First-principles data

With PET-OMAD-S (machine-learned potential), we obtain for HfZr<sub>3</sub>C<sub>3</sub>N in R3m, No. 160 (+2.4% (0001) biaxial strain, out-of-plane dimension fixed) an energy difference ΔE with respect to the unstrained lattice of 22.74 meV atom⁻¹ and a mean in-plane stress (negative in compression) of 11.67 GPa.

With PET-OMat-S (machine-learned potential), we obtain for tungsten trioxide (WO<sub>3</sub>) in Pm-3m, No. 221 (+1% (001) biaxial strain, out-of-plane dimension fixed) an energy difference ΔE with respect to the unstrained lattice of 5.407 meV atom⁻¹ and a mean in-plane stress (negative in compression) of 5.889 GPa.

Calculations on Al<sub>8</sub>C<sub>3</sub>Sn<sub>3</sub> in C2/m, No. 12 with r²SCAN yield a DOS near E<sub>F</sub> (about ±0.4 eV) of 0.225 states/eV per atom.

Calculations on a freestanding sheet of TaWS<sub>4</sub> (uniaxial strain of +0.75% in the sheet plane, transverse to the shortest primitive vector) with PBEsol yield a DOS near E<sub>F</sub> (about ±0.2 eV) of 0.408 states/eV per atom, an energy difference ΔE with respect to the unstrained lattice of 0.537 meV atom⁻¹ and a uniaxial membrane stress (negative in compression) of 0.946 N/m.

Calculations on Pd<sub>2</sub>Ge in P6<sub>3</sub>/mmc, No. 194 with PBEsol yield a formation energy per atom of -0.44 eV/atom.

With PBEsol, we obtain for PdNiSi<sub>2</sub> in Pmn2<sub>1</sub>, No. 31 ((010) biaxial strain, ε = -3.6%) (remark: doubtful) an energy difference ΔE with respect to the unstrained lattice of 26.97 meV atom⁻¹.

Calculations on TlLi<sub>3</sub>H<sub>8</sub>N<sub>4</sub> in I-4, No. 82 with PBEsol yield a formation energy per atom of -0.43 eV/atom.

Calculations on K5LiSe3 in P-62m with PET-OMat-S (machine-learned potential) yield a volume per atom of 36.4 Å³/atom.

Calculations on Ga5AlP3Sb3 in R3 with PBEsol yield a formation energy per atom of -0.17 eV/atom.

With rev-vdW-DF2, we obtain for Sn<sub>2</sub>Si<sub>4</sub>C<sub>3</sub>Ge<sub>3</sub> in P3m1, No. 156 (at p = 2 GPa) a DOS near E<sub>F</sub> (about ±0.4 eV) of 0.269 states/eV per atom.

With PBE, we obtain for Hf2WCrN2 in P4mm a ρ of 13.63 g cm⁻³, an average nearest-neighbor distance ⟨d<sub>NN</sub>⟩ of 2.174 angstrom, a lattice constant a of 3.157 angstrom, a unit-cell parameter c of 7.590 angstrom and an avg. NN distance at the Hf site (5 neighbors) of 2.246 angstrom.

Calculations on iron (Fe) in Fm-3m, No. 225 ((001) biaxial strain, ε = +1.6%) with PET-OMAD-S (machine-learned potential) yield an energy difference ΔE with respect to the unstrained lattice of 7.527 meV atom⁻¹ and a mean in-plane stress (negative in compression) of 7.608 GPa.

Calculations on YSc<sub>2</sub>InN<sub>4</sub> in P4mm, No. 99 ((001) biaxial strain, ε = -1.5%) with r²SCAN yield a lowest zone-center optical phonon frequency (negative if imaginary) of 113.3 cm⁻¹.

Calculations on L12 scandium trialuminide with PET-OMat-S (machine-learned potential) yield a lowest zone-center optical phonon frequency (negative if imaginary) of 227.3 cm⁻¹.

Calculations on GeSb2Te4 in R3m with LDA (remark: doubtful: it includes the strain energy of another functional's geometry) yield a formation energy per atom of -0.09 eV/atom. When GeSb2Te4 (phase not stated) is measured, the formation enthalpy is -92 kJ/mol.

With PBE+D3, we obtain for SnSi<sub>4</sub>C<sub>7</sub> in P-6, No. 174 (remark: doubtful: the gap is so narrow that the bands may be inverted) a m<sub>e</sub>* of 0.05 m_e.

With PBE, we obtain for GeSn<sub>2</sub>N<sub>4</sub> in Pm, No. 6 (remark: doubtful: it includes the strain energy of another functional's geometry) a formation energy per atom of 0.27 eV/atom.

Calculations on sodium hydroxide (NaOH) in Pbcm, No. 57 ((010) biaxial strain, ε = -0.75%) with mBJ (remark: doubtful) yield a harmonic mean of the directional hole effective masses of 2.362 m_e.

Calculations on Al<sub>4</sub>PAs<sub>3</sub> in Amm2, No. 38 with r2SCAN+rVV10 yield a lowest zone-center optical phonon frequency (negative if imaginary) of 77.98 cm⁻¹.

With PBEsol, we obtain for HfW<sub>3</sub>Mo<sub>2</sub>N<sub>6</sub> in P-3m1, No. 164 ((0001) biaxial strain, ε = -2%) a relative change in the (0001) interplanar spacing of 1.216 %.

With PBE, we obtain for HfMn<sub>6</sub>Sn<sub>6</sub> in P6/mmm, No. 191 a lattice constant a of 5.394 angstrom, a unit-cell parameter c of 8.961 angstrom, a ρ of 8.976 g cm⁻³, an average nearest-neighbor distance ⟨d<sub>NN</sub>⟩ of 2.739 angstrom, a shortest Mn–neighbor distance in the first coordination shell of 2.697 angstrom and a maximum first-shell Mn–neighbour separation r<sub>max</sub> of 2.792 angstrom. Experiment gives it a = 5.449, c = 8.977 Å (300 K, neutron powder diffraction).

Calculations on La<sub>3</sub>Sn<sub>2</sub>N<sub>3</sub>O<sub>4</sub> in Immm, No. 71 with MACE-MPA-0 (machine-learned potential) yield a bulk modulus B of 150 GPa.

With PBE0@PBE, we obtain for CaMg<sub>2</sub>Sb<sub>2</sub> in P-3m1, No. 164 a computed E<sub>g</sub> (direct) of 2.569 eV.

Calculations on Pb<sub>3</sub>Zn<sub>2</sub>SeTe<sub>4</sub> in C2/m, No. 12 with HSE03 yield a computed E<sub>g</sub> (direct) of 0.749 eV.